Simulation summary

With PBEsol, we obtain for TiSn3S7Te (R3m) (remark: doubtful: it includes the strain energy of another functional's geometry) an E<sub>f</sub> of -0.56 eV per atom.

Calculations on wurtzite zinc oxide (-1.5% uniaxial strain along [11-20]) with PET-OMat-S+D3(BJ) (machine-learned potential) yield a cell volume per atom of 12.1 Å³ per atom. As measured, unstrained ZnO (P63mc) has a volume of 11.80 Å³/atom (diffraction).

With PW91, we obtain for hexagonal lanthanum oxide (+3% biaxial strain in the (0001) plane) a cell volume per atom of 17.1 Å³ per atom. Measurements on unstrained La2O3 (Ia-3) find a volume of 18.62 Å³/atom (diffraction).

Calculations on NaBaF<sub>3</sub> (Pm-3m, cubic) with PET-MAD-S 1.6 (machine-learned potential) yield an E<sub>f</sub> of -3.64 eV per atom.

With r²SCAN+rVV10, we obtain for Lu<sub>2</sub>Pd<sub>2</sub>Sn (P4/mbm, tetragonal) a cell volume per atom of 20.6 Å³ per atom.

With PBEsol, we obtain for beta-lithium aluminide (-1.5% biaxial strain in the (001) plane) a crystal density of 1.811 g/cm3, a mean NN distance of 2.724 angstrom, a smallest first-neighbour distance of lithium of 2.724 angstrom, a distance from Li to its farthest first-shell neighbor of 2.724 angstrom and an ε<sub>zz</sub> (z normal to the (001) plane) of 1.548 %. When unstrained LiAl (δ, cubic, Fd-3m) is measured, the density is 1.725 g/cm³.

Calculations on gamma′-trinickel aluminide (at 12 GPa) with PBE yield a magnetic moment per atom of 0.15 μB/atom. Experiment gives Ni3Al (Pm-3m) at ambient pressure a saturation moment per atom of 0.0563 μB (magnetization measurement).

Calculations on ordered CuIn<sub>0.5</sub>Al<sub>0.5</sub>O<sub>2</sub> (C2/m, monoclinic) with PBE yield an effective mass of electrons of 0.50 mₑ.

With PBE, we obtain for TiVS4 (P-3m1) a calculated VBM–CBM gap of 0.00 eV.

Calculations on Ba<sub>2</sub>BiTaO<sub>6</sub> (C2/m, monoclinic) with TPSS (remark: doubtful: it includes the strain energy of another functional's geometry) yield an E<sub>f</sub> of -2.57 eV per atom.

Calculations on Ca (calcium) (Im-3m, cubic) with PBEsol yield a cell volume per atom of 40.4 Å³ per atom. Experimentally, Ca (Fm-3m) has a volume of 43.34 Å³/atom (diffraction).

Calculations on RuCoPdNi (Pmmm, orthorhombic) (-1.5% biaxial strain in the (001) plane) with PET-OMat-S (machine-learned potential) yield a cell volume per atom of 12.6 Å³ per atom.

Calculations on Hf<sub>3</sub>SnS<sub>8</sub> (P-3m1, trigonal) (+2% biaxial strain in the (0001) plane) with SevenNet-l3i5+D3(BJ) (machine-learned potential) yield a cell volume per atom of 22.3 Å³ per atom.

Calculations on ZnIn<sub>5</sub> (R32, rhombohedral) with r2SCAN yield an E<sub>f</sub> of 0.09 eV per atom.

With SevenNet-l3i5 (machine-learned potential), we obtain for MgCu2-type ZrV<sub>2</sub> (-1% biaxial strain in the (110) plane) an E<sub>strained</sub> − E<sub>unstrained</sub> of 0.235 meV per atom and an average in-plane stress (σ<sub>xx</sub> + σ<sub>yy</sub>)/2 (tensile > 0) of -0.280 GPa.

With PET-MAD-S 1.6 (machine-learned potential), we obtain for Na<sub>2</sub>TiCl<sub>6</sub> (sodium hexachlorotitanate) (Fm-3m, cubic) (remark: without LO-TO splitting) a highest phonon wavenumber at q = 0 (without LO–TO splitting) of 344 cm-1.

With LDA, we obtain for V<sub>3</sub>B<sub>4</sub> (Immm, orthorhombic) a cell volume per atom of 8.1 Å³ per atom. Experimentally, it has a volume of 8.62 Å³/atom (295 K, diffraction).

Calculations on Nb<sub>4</sub>VN<sub>5</sub> (P-6m2, hexagonal) (+1% biaxial strain in the (0001) plane) with PET-OMat-S (machine-learned potential) yield an E<sub>strained</sub> − E<sub>unstrained</sub> of 4.405 meV per atom and an average in-plane stress (σ<sub>xx</sub> + σ<sub>yy</sub>)/2 (tensile > 0) of 6.522 GPa.

With PBE, we obtain for WN (tungsten mononitride) (I4/mmm, tetragonal) (-1.2% biaxial strain in the (001) plane) (remark: doubtful) an E<sub>strained</sub> − E<sub>unstrained</sub> of 7.898 meV per atom.

Calculations on PbGe3Se4 (Pm) (-1.5% biaxial strain in the (001) plane) with GW (G₀W₀@PBE) yield a calculated E<sub>g</sub> (direct) of 1.000 eV.

With PET-MAD-S 1.6 (machine-learned potential), we obtain for Ag<sub>4</sub>AsF (R-3m, rhombohedral) a cell volume per atom of 17.3 Å³ per atom.

With rev-vdW-DF2, we obtain for ordered GeS<sub>0.125</sub>Se<sub>0.875</sub> (Pm, monoclinic) (+2.4% shear strain between [010] and [100]) an E<sub>strained</sub> − E<sub>unstrained</sub> of 1.728 meV per atom and a shear stress of 1.000 GPa.

Calculations on VSn<sub>3</sub>S<sub>8</sub> (P2/m, monoclinic) (+1.5% uniaxial strain along [100]) with LDA yield a magnetic moment per atom of 0.06 μB/atom.

With r2SCAN, we obtain for Sc<sub>5</sub>InN<sub>6</sub> (P2/m, monoclinic) (+1% uniaxial strain along [010]) a cell volume per atom of 11.7 Å³ per atom.